| formula | symmetry | case | functional | remark | highest optical phonon frequency at Γ [cm⁻¹] | measured |
|---|---|---|---|---|---|---|
| Cu2ZrP2 | P-3m1 | - | GGA-PBEsol | without LO-TO splitting | 350 | - |
| ordered Zn₀.₅Hg₀.₅O | No. 15 | -4.5% biaxial strain parallel to (001), zero out-of-plane strain | r²SCAN | without LO-TO splitting | 706 | - |
| Sc₅C₃N | No. 186 | +1.5% shear deformation between [0001] and [11̄00] | GGA-PBEsol | doubtful: differences from other cells or methods may come from unequal k-meshes, smearings or other settings; without LO-TO splitting | 635 | - |
| Cu4Hg2SiGeS8 | Pm | -1% uniaxial strain along [100] | HSE | without LO-TO splitting | 518 | - |
| ZnGe₂O₅ | No. 15 | - | SevenNet-0 (machine-learned potential) | without LO-TO splitting | 817 | - |
| CdAlBiTe | No. 160 | - | GGA-PBEsol | without LO-TO splitting | 294 | - |
| Cs₅AuO₂Se | No. 123 | with the lattice vectors of Cs₅AuO₂Te | GGA-PBEsol | without LO-TO splitting | 571 | - |
| CuNb₂Sb₃ | No. 115 | - | PET-MAD-S 1.6 (machine-learned potential) | without LO-TO splitting | 212 | - |
| zinc-blende Si₀.₅Ge₀.₅ | - | +1.5% axial strain in the [110] direction | GGA-PBEsol | without LO-TO splitting | 405 | Si0.5Ge0.5 (diamond-type random alloy, Fd-3m): highest zone-centre phonon 490 cm⁻¹ (film, 300 K, Raman scattering) |
| Ti2AlSiGe | Imm2 | on the lattice of Hf2AlSiGe | r²SCAN | without LO-TO splitting | 407 | - |
| ordered K₀.₇₅Rb₀.₂₅Br | No. 65 | with the lattice vectors of K₃RbCl₄ | r²SCAN | without LO-TO splitting | 171 | - |
| hafnon (HfSiO₄) | - | +1.5% axial strain in the [001] direction | PBEsol+SOC | without LO-TO splitting | 993 | unstrained HfSiO4 (I41/amd): highest zone-centre phonon 1018 cm⁻¹ (Raman spectroscopy) |
| Cu3Au-type HfIr₃ | - | - | DFT-LDA | without LO-TO splitting | 182 | - |
| Fr2PdH6 | Fm-3m | - | GGA-PBEsol | without LO-TO splitting | 1943 | - |
| CrZnAl₂ | No. 119 | with the lattice vectors of WZnAl₂ | HSE | without LO-TO splitting | 324 | - |
| Ba₂H₃Br | No. 164 | +1.5% shear deformation between [112̄0] and [11̄00] | r²SCAN | without LO-TO splitting | 906 | - |
| ordered Ge₀.₂₅Sn₀.₆₂₅Si₀.₁₂₅ | No. 35 | +1.5% (001) biaxial strain | r²SCAN | without LO-TO splitting | 334 | - |
| TlHF₂ | No. 166 | - | vdW-DF3-opt2 | without LO-TO splitting | 1533 | - |
| FeCoS2 | P-4m2 | - | DFT-LDA | without LO-TO splitting | 440 | - |
| KAu2 | Imma | - | PET-OMAD-S (machine-learned potential) | without LO-TO splitting | 144 | - |
| Hg8SeTe7 | P-4m2 | - | r²SCAN | without LO-TO splitting | 148 | - |
| Lu4S | R-3m | on the lattice of Sc4S | r²SCAN | without LO-TO splitting | 352 | - |
| HfCuGa₅ | No. 123 | - | PET-OMat-S (machine-learned potential) | without LO-TO splitting | 218 | - |
| Cs₂POF₅ | No. 107 | - | SevenNet-l3i5 (machine-learned potential) | without LO-TO splitting | 1010 | - |